DFT results

* SnGe7Se8 (Cm), +2.4% biaxial strain in the (001) plane: r2SCAN+rVV10 electron effective mass m* 0.28 m_0
* trigonal Ga4Se3S (P3m1): MACE-MPA-0+D3(BJ) (machine-learned potential) V/N 24.2 Å³/atom
* rhombohedral ScGaO3 (R32): PBEsol bulk modulus B 200 GPa
* CoFe (Pm-3m): EAM (force field) Hill shear modulus 68.36 GPa, E_VRH 182.9 GPa, total energy with respect to the P-6m2 structure -26.84 meV per atom, isotropic Poisson ratio (VRH) 0.338, isotropic aggregate VP 5.771 km/s, polycrystalline transverse sound velocity 2.856 km/s
* rhombohedral TiNbCN (R3m): LDA V/N 10.1 Å³/atom
* LiFeZr2O6 (Amm2): PET-OMat-S (machine-learned potential) (remark: not the ground state; without LO-TO splitting) highest optical phonon frequency at Γ 806 cm⁻¹
* W: PBE mean density of states in a window of roughly ±0.2 eV centred on EF 0.446 states/eV per atom, mean magnitude of the group velocity on the Fermi surface 7.988 10⁵ m/s, Hill shear modulus 151.2 GPa, E_VRH 390.9 GPa, C11 528.1 GPa, C12 207.1 GPa [experimental value: shear modulus = 150 GPa (soft), Young's modulus = 410 GPa (wire), C11 = 513 GPa (single crystal), C12 = 203 GPa (bcc, single crystal)]
* CaI2, freestanding sheet: PBEsol E_vac − E_VBM 6.66 eV
* monoclinic ZrO2 (P21/c), +2% biaxial strain in the (001) plane, other dimensions held: PBE (remark: doubtful) electron effective mass m* 1.55 m_0
* tetragonal LuAg2 (I4/mmm): r²SCAN mean density of states in a window of roughly ±0.2 eV centred on EF 0.349 states/eV per atom, mean magnitude of the group velocity on the Fermi surface 6.740 10⁵ m/s
* trigonal InGa3S4 (P3m1): LAK (remark: doubtful: it includes the strain energy of another functional's geometry) ΔHf -0.81 eV/atom
* Si2GeO6 (C222), -1.5% biaxial strain in the (100) plane: PBEsol (remark: doubtful) smallest first-neighbour distance of germanium 1.744 Å, d_max from Ge to its first coordination shell 1.744 Å
* Ge2PBr, freestanding sheet, +2% biaxial strain in its plane: PET-OMAD-S (machine-learned potential) (remark: without LO-TO splitting) highest optical phonon frequency at Γ 365 cm⁻¹
* rhombohedral LiBiSe3 (R-3c): r²SCAN (remark: doubtful: it includes the strain energy of another functional's geometry) ΔHf -0.27 eV/atom
* cubic LuReNiAl (F-43m): r²SCAN computed Eg 0.00 eV
* orthorhombic In3As2Sb (Imm2), -2% uniaxial strain along [100]: MACE-MPA-0 (machine-learned potential) strain energy Es 2.073 meV per atom, uniaxial stress (+ tensile, − compressive) -1.049 GPa
* orthorhombic K2NiVF7 (Imma): PBE+U ΔHf -2.98 eV/atom
* orthorhombic SnSrTi2O6 (Amm2): PBEsol reciprocal of the direction-averaged inverse hole effective mass 1.570 m_0
* tetragonal CePdGa6 (P4/mmm): WC max. atomic spin moment ms 0.673 μB
* tetragonal Sr2ZrRuO6 (I4/m): AM05 mean density of states in a window of roughly ±0.2 eV centred on EF 0.281 states/eV per atom, spin polarization near the Fermi level -78.82 %, max. atomic spin moment ms 1.294 μB
* tetragonal NdZn2Si2 (I4/mmm), at 8 GPa: SevenNet-l3i5 (machine-learned potential) V/N 17.0 Å³/atom
* TaMnFe4 (P63mc): PBE mean density of states in a window of roughly ±0.4 eV centred on EF 1.165 states/eV per atom, spin polarization near the Fermi level -6.07 %, max. atomic spin moment ms 3.032 μB
* alpha-cristobalite SiO2, +2.4% uniaxial strain along [100], other dimensions held: PBE0@PBE computed lowest direct band-gap energy E_dir 8.111 eV [experimental value: unstrained SiO2 (P42/mnm): optical gap = 8.75 eV (single crystal, 290 K, optical absorption threshold)]
* orthorhombic PtNiGeSi (Pmn21): PET-OMat-S (machine-learned potential) Hill shear modulus 51.95 GPa, E_VRH 139.6 GPa
* orthorhombic CaSrZr2O6 (Pmm2): PBE elastic Debye temperature θD 435.5 K
* orthorhombic Mg3ZnO4 (Cmmm), -2.4% uniaxial strain along [010]: PBE d_max from Zn to its first coordination shell 2.188 Å, average transverse strain 0.787 %
* beta-Y2Si2O7 (C2/m): PBE V/N 13.3 Å³/atom [experimental value: volume = 12.92 Å³/atom (280 K, diffraction)]
* tetragonal NaBaZrBiO6 (P4/nmm), -1.5% uniaxial strain along [110], other dimensions held: r²SCAN strain energy Es 3.364 meV per atom, uniaxial stress (+ tensile, − compressive) -4.818 GPa
* TiTaSi2 (R-3m), -1% biaxial strain in the (0001) plane: MACE-MPA-0 (machine-learned potential) V/N 16.2 Å³/atom
* InGa2AlO6 (Cm): MACE-MPA-0 (machine-learned potential) lowest q = 0 optical phonon frequency ν_opt (minus sign if imaginary) 86.71 cm⁻¹
* In2Ga2P3As (Pmm2), +2% uniaxial strain along [100]: LDA electron effective mass m* 0.05 m_0
* orthorhombic La4N2O3 (Pnnm): SevenNet-l3i5 (machine-learned potential) V/N 17.7 Å³/atom